Nb5Cr (Cmmm), 10 GPa
functional: r²SCAN
lowest optical phonon at the zone centre (negative if imaginary): 131.2 cm⁻¹

LuScGa4S8 (C2/m)
functional: PBEsol
volume: 20.2 Å³/atom

SrWO4 (P2/c)
functional: HSE06
calculated smallest direct gap: 4.455 eV

La2PtSe (R-3m)
functional: PBEsol
volume: 27.4 Å³/atom

Hg3PbS4 (P-43m)
functional: MS1
hole mass (harmonic mean over directions): 1.447 m_e

MgLaAgSiGe (C2221)
functional: r2SCAN+SOC
volume: 20.9 Å³/atom

Ca2ICl3 (Cm)
functional: r2SCAN+rVV10
formation energy: -2.60 eV/atom

TaNi2Si2 (I4/mmm)
functional: HSEsol
lowest optical phonon at the zone centre (negative if imaginary): 140.3 cm⁻¹

WRu3 (I4/mmm)
functional: HSE06
elastic Debye temperature: 507.8 K

ScCuSi (P63/mmc)
functional: HSE06
elastic constant C33: 127.9 GPa
elastic constant C44: 75.54 GPa
Poisson's ratio (Hill average): 0.221
longitudinal speed of sound in a polycrystal: 6.636 km/s
transverse speed of sound in a polycrystal: 3.970 km/s
elastic Debye temperature: 518.9 K

cinnabar-type HgO, +4.5% isotropic strain within the (11-20) plane
functional: SevenNet-0+D3(BJ) (machine-learned potential)
remark: without LO-TO splitting
highest zone-center phonon: 560 cm-1

TaCo5 (Cmmm)
functional: SCAN+rVV10
density of states within about 0.4 eV of the Fermi level: 0.605 states/eV per atom
spin polarisation near the Fermi level: -44.33 %
largest spin moment on one atom: 1.697 μB

CsKH2S2 (Pm), +2% isotropic strain within the (100) plane
functional: AM05
calculated band gap: 3.01 eV

TiNb3CN3 (Pm-3m)
functional: rMS-RPBEl
calculated band gap: 0.00 eV

Cu3Au-type Pt3In, uniaxial strain ε = +2.25% along [111]
functional: HSE06
volume: 16.2 Å³/atom
experiment: unstrained Pt3In (Pm-3m): volume 15.86 Å³/atom (diffraction)

Zn2TiSnO6 (R3)
functional: SG4
mean electronic relative permittivity: 5.349
long-wavelength refractive index (mean over directions): 2.313
birefringence (extraordinary less ordinary index): -0.181

InAlN2 (R3m)
functional: PET-MAD-S 1.6 (machine-learned potential)
lowest optical phonon at the zone centre (negative if imaginary): 67.05 cm⁻¹

SrMgCuSi2 (I-4m2), keeping the SrMgAuSi2 lattice
functional: HSE06
calculated band gap: 0.00 eV

Zr2S3Te (P3m1), +0.5% isotropic strain within the (0001) plane
functional: rVV10
lowest optical phonon at the zone centre (negative if imaginary): 26.20 cm⁻¹

Ni2PtMn (P4/mmm)
functional: optB88-vdW
density of states within about 0.2 eV of the Fermi level: 0.983 states/eV per atom
mean Fermi velocity: 2.816 10⁵ m/s
spin polarisation near the Fermi level: 7.08 %
largest spin moment on one atom: 3.368 μB

NaLi2H3I2ClBr3 (P1)
functional: r²SCAN
shear modulus (Hill average): 3.56 GPa
Young's modulus (Hill average): 9.41 GPa
highest zone-centre vibration of the computed cell: 2729 cm⁻¹
Poisson's ratio (Hill average): 0.322
longitudinal speed of sound in a polycrystal: 2.186 km/s
transverse speed of sound in a polycrystal: 1.121 km/s

CaGeTe2 (R-3m), 3 GPa
functional: r2SCAN0
calculated band gap: 2.69 eV

BaMg2Pb3S6 (C2/m)
functional: PBEsol
electron effective mass: 0.27 m_e

Ni9GaGe2 (P-3m1)
functional: r²SCAN
density: 9.316 g/cm³
mean distance to the nearest neighbour: 2.493 Å
lattice constant a: 5.000 Å
lattice constant c: 6.119 Å
mean distance from Ge to its 12 nearest neighbours: 2.499 Å
mean distance from Ga to its 12 nearest neighbours: 2.501 Å

AgCuIn2Te4 (I-42m), -1% isotropic strain within the (001) plane
functional: PBEsol
remark: without LO-TO splitting
highest zone-center phonon: 180 cm-1

Rb2CaCl2I2 (I4/mmm), +2% isotropic strain within the (001) plane
functional: HSE06+BSE
refractive index at 589 nm with excitons: 1.912

Ir2Te (P63/mmc)
functional: r2SCAN+rVV10
volume: 18.4 Å³/atom

MgHgTe2 (I-42d)
functional: PBEsol
hole mass (harmonic mean over directions): 0.195 m_e
shear modulus (Hill average): 12.53 GPa
Young's modulus (Hill average): 33.93 GPa
elastic constant C11: 48.02 GPa
elastic constant C12: 33.28 GPa

ZnAl2SnN4 (I-4), keeping the ZnGa2SnN4 lattice
functional: r²SCAN
mean distance to the nearest neighbour: 1.963 Å
mean distance from the Al site to its 4 nearest neighbours: 1.921 Å

MoWFe6Si4 (I4/mmm)
functional: PET-OMat-S (machine-learned potential)
shear modulus (Hill average): 128.3 GPa
Young's modulus (Hill average): 327.7 GPa
highest zone-centre vibration of the computed cell: 433.4 cm⁻¹
energy of mixing from WFe3Si2 and MoFe3Si2 in the P4/mmm structure: -0.032 meV/atom
Poisson's ratio (Hill average): 0.277
longitudinal speed of sound in a polycrystal: 6.837 km/s

MgGeN2 (R3m)
functional: TPSS
remark: doubtful: the gap is so narrow that the bands may be inverted
electron effective mass: 0.10 m_e

Ti3Fe6InGa2 (Immm)
functional: PET-OMat-S (machine-learned potential)
transverse speed of sound in a polycrystal: 3.275 km/s
elastic Debye temperature: 461.7 K